Simulation summary

1. W₆PtAl in Pm3̄, No. 200: PET-MAD-S 1.6 (machine-learned potential) bulk modulus B0 240 GPa
2. Sc₂Ru₄BCSi₂ in Amm2, No. 38: GGA-PBEsol bulk modulus B0 212 GPa
3. Sn₂GePb₅ in P3m1, No. 156: HISS bulk modulus B0 38 GPa
4. CaRhP in I41md: GGA-PBEsol bulk modulus B0 110 GPa
5. BaYSe₂F in P4/mmm, No. 123: PET-MAD-S 1.6 (machine-learned potential) bulk modulus B0 58 GPa
6. MgGeO3 in R32: rigid-ion Morse (force field) bulk modulus B0 197 GPa; vs expt.: MgGeO3 (R-3): bulk modulus 180 GPa (single crystal, high-pressure single-crystal X-ray diffraction)
7. ScNi₂P₂ in P3̄m1, No. 164: PET-OMAD-S (machine-learned potential) bulk modulus B0 136 GPa
8. Nb₂ReZn in P4/mmm, No. 123: BLYP bulk modulus B0 159 GPa
9. Hg₃Zn₄Se₇ in I4̄m2, No. 119: GGA-PBEsol bulk modulus B0 59 GPa
10. NbRhPtZn in I-4m2: GGA-PBEsol bulk modulus B0 235 GPa
11. Ag₂Al₂S₃Te in C2, No. 5: MACE-MPA-0 (machine-learned potential) bulk modulus B0 48 GPa
12. MgLaPtAu in R3m, No. 160: GGA-PBEsol bulk modulus B0 86 GPa
13. CsK₃Au₂As₂ in Pm, No. 6: MACE-MPA-0 (machine-learned potential) bulk modulus B0 18 GPa
14. La₂YInN in P4/mmm, No. 123: PET-OMAD-S (machine-learned potential) bulk modulus B0 72 GPa
15. Mg₄SiGeO₈ in F4̄3m, No. 216: GGA-PBEsol bulk modulus B0 174 GPa
16. Mo2CuRh in I4/mmm: MACE-MPA-0 (machine-learned potential) bulk modulus B0 247 GPa
17. In₆N₅As in P31m, No. 157: GGA-PBEsol bulk modulus B0 115 GPa
18. Cd₂Mg₂SSe₃ in P3m1, No. 156: DFT-LDA bulk modulus B0 56 GPa
19. BaCu₂Al₃ in P6/mmm, No. 191: GGA-PBEsol bulk modulus B0 76 GPa
20. Ta₆Zn₂AlIn₃ in I4mm, No. 107: GGA-PBEsol bulk modulus B0 161 GPa
21. BaMgPd₂ in R3̄m, No. 166: MACE-MPA-0 (machine-learned potential) bulk modulus B0 41 GPa
22. Pb₂CuS₃ in Immm, No. 71: GGA-PBEsol bulk modulus B0 61 GPa
23. IrAlCu6 in P4/mmm: GGA-PBEsol bulk modulus B0 181 GPa
24. PtRuAl₂ in Fm3̄m, No. 225: r²SCAN bulk modulus B0 223 GPa